* aluminum antimonide (AlSb), (110) in-plane biaxial strain of -0.75%: PBEsol energy relative to the unstrained cell 1.167 meV/atom, mean in-plane stress, positive in tension -0.818 GPa
* rhombohedral perovskite lanthanum gallate, +3.6% [11̄00] uniaxial strain, lateral dimensions fixed: PBEsol calculated smallest direct gap 3.362 eV [measured: unstrained LaGaO3 (orthorhombic perovskite, Pnma): band gap 4.4 eV]
* cubic beryllium telluride (BeTe) (space group F4̄3m, cubic), sheared by +2.25% between the [110] and [001] axes: DD-RSH-CAM calculated band gap 2.84 eV [measured: unstrained BeTe (F-43m): band gap 2.8 eV]
* tetragonal TaNi₂Si₃ (space group P4̄m2, tetragonal): PBEsol bulk modulus 167 GPa
* rhombohedral Mn₂CoMoO₆ (space group R3, rhombohedral): PBEsol lowest optical phonon at the zone centre (negative if imaginary) 170.3 cm⁻¹
* rhombohedral Zn₄SnTe₅ (space group R3̄m, rhombohedral): rev-vdW-DF2 density of states within about 0.2 eV of the Fermi level 0.292 states/eV per atom
* MgZnSn2As4 (space group I-4): MS1 hole mass (harmonic mean over directions) 0.127 m_e, energy of mixing from ZnSnAs2 and MgSnAs2 in the I-42d structure 6.562 meV/atom
* monoclinic Bi₇SbSe₁₂ (space group Pm, monoclinic): DD-r²SCANH calculated band gap 1.44 eV
* triclinic Pd₂P₄S₅O₇ (space group P1, triclinic): PBEsol volume 16.2 Å³/atom
* Ti₂CGe MAX phase, (101̄0) in-plane biaxial strain of +0.5%: r²SCAN+D3(BJ)-ATM calculated band gap 0.00 eV [measured: unstrained Ti2CGe (P63/mmc): band gap 0 eV (a metal, no gap)]
* rhombohedral Mg₂Cd₃SSe₄ (space group R3m, rhombohedral): PET-MAD-S 1.6 (machine-learned potential) lowest optical phonon at the zone centre (negative if imaginary) 26.62 cm⁻¹
* rhombohedral SrAuH₃ (space group R3m, rhombohedral), lattice fixed to that of BaAuH₃: HSE06 mean distance to the nearest neighbour 1.912 Å, mean distance from the Sr site to its 9 nearest neighbours 2.894 Å
* orthorhombic Sc₃TaO₇ (space group C222₁, orthorhombic): TASK electron effective mass 1.44 m_e
* hexagonal CaRu₃SnGe (space group P6̄m2, hexagonal): PBEsol density of states within about 0.2 eV of the Fermi level 1.226 states/eV per atom, spin polarisation near the Fermi level -5.72 %, largest spin moment on one atom 0.319 μB
* half-Heusler LiMgP (space group F4̄3m, cubic): MS1 calculated band gap 2.06 eV [measured: band gap 2.3 eV (cubic MgAgAs type (C1b, half-Heusler), powder, 300 K, UV-Vis diffuse reflectance)]
* NbPd2P2 (space group P-3m1): PBEsol lowest optical phonon at the zone centre (negative if imaginary) 120.3 cm⁻¹